Q: What does harmonic phonons in HSE06 (as a correction to r2SCAN's, with PBEsol+U's Born charges) give for NiV2O6 (P-1)?
A: The one-dimensional root-mean-square displacement of oxygen at 298 K (HSE06) is 0.087 Å and the average vibrational frequency of oxygen atoms with the HSE06 hybrid functional is 462 cm⁻¹.

Q: What does r2SCAN give for NaZnSb (P4/nmm)?
A: The volume is 24.2 Å³/atom.
Measurements on it find a volume of 24.61 Å³/atom (diffraction).

Task: estimate the r2SCAN+rVV10 result for tetragonal ZrOS (P4/nmm).
Answer: volume 13.7 Å³/atom
When ZrOS (P213) is measured, the volume is 15.40 Å³/atom (diffraction).

Q: What does r2SCAN give for Sb3AsS6 (Pmc21)?
A: The calculated EP at the smallest direct gap is 0.15 eV.

Q: What does r2SCAN give for GaSbO4 (P21/c)?
A: The high-frequency dielectric constant ε∞ (r2SCAN) is 4.07.

Q: What does Boltzmann equation in r2SCAN+rVV10 give for Sc2SeS2 (Fddd) (temperature: 300)?
A: The r2SCAN BTE lattice thermal conductivity at room temperature, averaged over x, y and z is 5.73 W/mK, the worst-direction phonon thermal conductivity kph at room temperature (Boltzmann transport, r2SCAN) is 5.46 W/mK, the lattice thermal conductivity anisotropy ratio κ_max/κ_min at room temperature (BTE, r2SCAN) is 1.13, the average frequency-normalised phonon linewidth at room temperature (Boltzmann transport, r2SCAN) is 1.10 % and the wave-like tunneling fraction of the lattice thermal conductivity at room temperature from the Boltzmann transport equation with r2SCAN is 5.70 %.

Q: What does DD-r2SCANH with spin-orbit coupling give for Ag3TaTe4 (P-43m)?
A: The calculated bandgap is 2.04 eV.

Task: estimate the r2SCAN+rVV10 result for Ni8P3 (R-3c).
Answer: calculated bandgap 0.00 eV

Task: estimate the isotropic Eliashberg theory in r2SCAN result for rhombohedral Ni3S2.
Answer: isotropic Eliashberg Tc 0.0 K

Task: estimate the r2SCAN result for a (10-17)-oriented trigonal Ti2C surface (R-3m).
Answer: electron work function 3.60 eV

Task: estimate the r2SCAN+rVV10 result for a (001)-oriented AsSe2 surface (C2).
Answer: surface energy γ 0.17 J m⁻²

Task: estimate the r2SCAN result for a (112)-oriented Sc3MgC4 surface (Immm).
Answer: surface energy γ 1.43 J m⁻²

Q: What does r2SCAN give for La2AlTe (Cmcm)?
A: The modulus of elasticity in shear is 29 GPa and the E-modulus is 75 GPa.

Q: What does r2SCAN+rVV10 give for Pd3Te4 (C2/m)?
A: The formation enthalpy is -0.35 eV per atom.

Task: estimate the r2SCAN+U result for MnCrF5 (C2/c).
Answer: magnetic moment per atom 0.00 μB per atom

Q: What does r2SCAN give for Ag2HfF7 (C2/c)?
A: The volume is 11.9 Å³/atom.

Task: estimate the r2SCAN result for Ga2AlN3 (Cmc21) (temperature: 300).
Answer: c-axis lattice thermal conductivity at room temperature from the Boltzmann transport equation with r2SCAN 127.48 W/mK

Task: estimate the r2SCAN result for Zr3InH2 (Ama2).
Answer: magnetic moment per atom 0.24 μB per atom

Task: estimate the Boltzmann equation in r2SCAN result for ZnGeAsP (I212121).
Answer: wave-like tunneling fraction of the lattice thermal conductivity at room temperature from the Boltzmann transport equation with r2SCAN 0.43 %, lattice thermal conductivity anisotropy ratio κ_max/κ_min at room temperature (BTE, r2SCAN) 1.05, worst-direction phonon thermal conductivity kph at room temperature (Boltzmann transport, r2SCAN) 22.28 W/mK, average frequency-normalised phonon linewidth at room temperature (Boltzmann transport, r2SCAN) 0.74 % and average κL (r2SCAN, 300 K) 22.7 W/mK

Q: What does r2SCAN give for Cu3PSe4 (I-42m) (temperature: 300)?
A: The c-axis lattice thermal conductivity at room temperature from the Boltzmann transport equation with r2SCAN is 3.13 W/mK.

Q: What does r2SCAN give for Ag2AsSe3 (P-1)?
A: The magnetic moment per atom is 0.00 μB per atom.

Q: What does PBEsol, quasi-harmonic to first order give for BaZnSbF (P4/nmm)?
A: The PBEsol coefficient of linear thermal expansion (CLTE) at room temperature, averaged over the three axes is 17.8 10⁻⁶/K, the DFT-PBEsol average linear TEC in the range 300–1000 K is 18.3 10⁻⁶/K, the Grüneisen γ (PBEsol, 300 K) is 1.39 and the (∂P/∂T)_V at room temperature from PBEsol is 2.37 MPa/K.

Q: What does HSE06 give for zinc-blende CdTe (F-43m)?
A: The calculated bandgap is 1.49 eV.
Experimentally, it has a band gap of 1.4 eV (zincblende).

Task: estimate the r2SCAN result for a (010)-oriented K3Pd2O4 surface (Cmcm).
Answer: electron work function 2.29 eV